Q: What does EV93 give for Hf2Cr2AlC3 (P63/mmc)?
A: The density of states within about 0.4 eV of the Fermi energy is 0.426 states/eV per atom, the spin polarisation of the electronic states near the Fermi level is 37.78 % and the maximum atom-resolved spin moment is 1.888 μB.

Task: estimate the LAK result for Fe2Cr3S8 (R3m).
Answer: density of states within about 0.4 eV of the Fermi energy 0.352 states/eV per atom, spin polarisation of the electronic states near the Fermi level 36.69 % and maximum atom-resolved spin moment 3.527 μB

Q: What does PBEsol give for Ni8As2P (C2/m, no. 12) (-0.8% equibiaxial strain in (001))?
A: The density of states within about 0.4 eV of the Fermi energy is 0.567 states/eV per atom, the elastic strain energy is 1.096 meV/atom and the mean in-plane stress (negative in compression) is -1.986 GPa.

Q: What does WC give for the manganese titanium selenide MnTi2Se4 (C2/m, no. 12) (120° spin-spiral state)?
A: The density of states within about 0.4 eV of the Fermi energy is 0.616 states/eV per atom, the maximum atom-resolved spin moment is 3.766 μB and the energy difference ΔE with respect to the FM-initialised solution is 39.51 meV per Mn atom.

Q: What does LAK give for Al3P2As (C2/m, no. 12) (Immm-ordered)?
A: The density of states within about 0.4 eV of the Fermi energy is 0.258 states/eV per atom.

Q: What does LDA give for Pt3Cu2Al intermetallic (Cmmm, no. 65)?
A: The density of states within about 0.4 eV of the Fermi energy is 0.370 states/eV per atom.

Task: estimate the PBEsol result for CuAgGa2Se4 (Aem2).
Answer: density of states within about 0.4 eV of the Fermi energy 0.059 states/eV per atom and energy per atom referenced to the I-4 atomic arrangement 34.99 meV/atom

Task: estimate the PBEsol result for Ti2Co2SiGe (P21/m) (at 8 GPa).
Answer: density of states within about 0.4 eV of the Fermi energy 0.750 states/eV per atom

Q: What does PBEsol give for Co6BSnPb (F-43m)?
A: The density of states within about 0.4 eV of the Fermi energy is 1.288 states/eV per atom, the spin polarisation of the electronic states near the Fermi level is -28.59 % and the maximum atom-resolved spin moment is 0.478 μB.

Task: estimate the PBEsol result for Zr8Au4Zn3Hg intermetallic (Immm, no. 71).
Answer: density of states within about 0.4 eV of the Fermi energy 0.914 states/eV per atom

Task: estimate the HISS result for Fe3Ga2Si4 (Cmcm).
Answer: density of states within about 0.4 eV of the Fermi energy 0.120 states/eV per atom

Task: estimate the r2SCAN result for L10 FePd (P4/mmm) (spins up-up-down).
Answer: density of states within about 0.4 eV of the Fermi energy 0.933 states/eV per atom, spin polarisation of the electronic states near the Fermi level -21.30 %, maximum atom-resolved spin moment 3.243 μB and energy referenced to the calculation started from parallel spins 231.8 meV per Fe atom
Experiment gives FePd (P4/mmm) an ordered moment of 3.01 μB (for Fe, extrapolated from room temperature to 0 K, by neutron diffraction).